Simulation summary

Crystal & Symmetry & System & Theory & Remark & Result & measured \\
\hline
TiVO$_4$ & P$\bar{1}$, no. 2 & point defect P$_\text{O}$ (site 3 of 4), 1 in every 24 substituted & r²SCAN & - & calculated widest band gap in the vicinity of the Fermi level 0.568 eV; calculated electronic gap between occupied and empty levels 0.568 eV & - \\
AgZn$_2$GaSe$_4$ & Pm, no. 6 & point defect Sn$_\text{Ga}$, 1 in every 4 substituted & HSE & doubtful: the moment doesn't fit the electron count, so bands are partly filled on this k-mesh & calculated widest band gap in the vicinity of the Fermi level 0.686 eV; calculated electronic gap between occupied and empty levels 0.000 eV; net spin magnetic moment per cell 0.750 Bohr magnetons; maximum local spin moment 0.155 Bohr magnetons & - \\
chalcopyrite ZnSnP2 & I-42d & Hf substituting for Sn, 1 in 8 & r²SCAN & - & calculated widest band gap in the vicinity of the Fermi level 1.316 eV; calculated electronic gap between occupied and empty levels 1.316 eV & undoped ZnSnP2 (I-42d): band gap = 1.66 eV (298 K, direct) \\
Ga5P2AsSb2 & C2 & neutral H interstitial, 30-atom cell & HSE & - & calculated widest band gap in the vicinity of the Fermi level 0.876 eV; calculated electronic gap between occupied and empty levels 0.000 eV & - \\
Bi$_{12}$SnO$_{20}$ & I23, no. 197 & point defect P$_\text{O}$ (3-fold site), 1 in every 20 substituted & GGA-PBEsol & - & calculated widest band gap in the vicinity of the Fermi level 1.101 eV; calculated electronic gap between occupied and empty levels 0.163 eV & undoped Bi12SnO20 (I23): band gap = 2.86 eV (powder, 295 K, diffuse reflectance) \\
Rb2PtAs2 & C2/c & neutral Li interstitial, 30-atom cell & DFT-LDA & doubtful & calculated widest band gap in the vicinity of the Fermi level 0.358 eV & - \\
AlAsSe$_3$ & C2/m, no. 12 & neutral point defect V$_\text{Se}$ (next to 2 As), 30-atom supercell & DD-RSH-CAM & doubtful: the cell, or its vacuum, may be too small for this result & calculated widest band gap in the vicinity of the Fermi level 0.482 eV; calculated electronic gap between occupied and empty levels 0.482 eV & - \\
Cs$_2$SiS$_3$ & C2/m, no. 12 & - & HSE & - & calculated widest band gap in the vicinity of the Fermi level 4.047 eV; calculated electronic gap between occupied and empty levels 4.047 eV & - \\
AgHS & C2/m, no. 12 & neutral point defect H$_\text{i}$, 24-atom supercell & HSE & - & calculated widest band gap in the vicinity of the Fermi level 1.106 eV; calculated electronic gap between occupied and empty levels 0.000 eV & - \\
Y$_6$ScAlN$_8$ & R$\bar{3}$m, no. 166 & neutral point defect V$_\text{Y}$ (site 2 of 3), 48-atom supercell & HSE & doubtful: the moment doesn't fit the electron count, so bands are partly filled on this k-mesh & calculated widest band gap in the vicinity of the Fermi level 1.095 eV; calculated electronic gap between occupied and empty levels 0.000 eV; net spin magnetic moment per cell 2.5 Bohr magnetons; maximum local spin moment 0.360 Bohr magnetons & - \\
Lu2MnSe4 & I41/amd & Ca substituting for Lu, 1 in 8 & HSE & - & calculated widest band gap in the vicinity of the Fermi level 1.469 eV; calculated electronic gap between occupied and empty levels 0.000 eV; net spin magnetic moment per cell 19 Bohr magnetons; maximum local spin moment 4.440 Bohr magnetons & - \\
RbC$_2$O$_2$ & P$\bar{1}$, no. 2 & point defect N$_\text{C}$, 1 in every 12 substituted & SOGGA11 & doubtful & calculated widest band gap in the vicinity of the Fermi level 0.975 eV & - \\
YSc$_3$In$_2$N$_6$ & C2, no. 5 & neutral point defect V$_\text{Sc}$ (site 2 of 3), 36-atom supercell & HSE & - & calculated widest band gap in the vicinity of the Fermi level 1.361 eV; calculated electronic gap between occupied and empty levels 0.000 eV; net spin magnetic moment per cell 2.999 Bohr magnetons; maximum local spin moment 0.413 Bohr magnetons & - \\
K$_2$MgC$_2$O$_6$ & R$\bar{3}$m, no. 166 & neutral point defect V$_\text{O}$, 44-atom supercell & DFT-LDA & - & calculated widest band gap in the vicinity of the Fermi level 2.818 eV; calculated electronic gap between occupied and empty levels 2.818 eV & - \\
LaCN$_2$F & Cmcm, no. 63 & point defect P$_\text{N}$, 1 in every 20 substituted & DD-RSH-CAM & - & calculated widest band gap in the vicinity of the Fermi level 4.408 eV; calculated electronic gap between occupied and empty levels 4.408 eV & - \\
ilmenite-type CuVO3 & R-3 & Ag substituting for V, 1 in 8 & GGA-PBEsol & - & calculated widest band gap in the vicinity of the Fermi level 0.513 eV; calculated electronic gap between occupied and empty levels 0.000 eV & - \\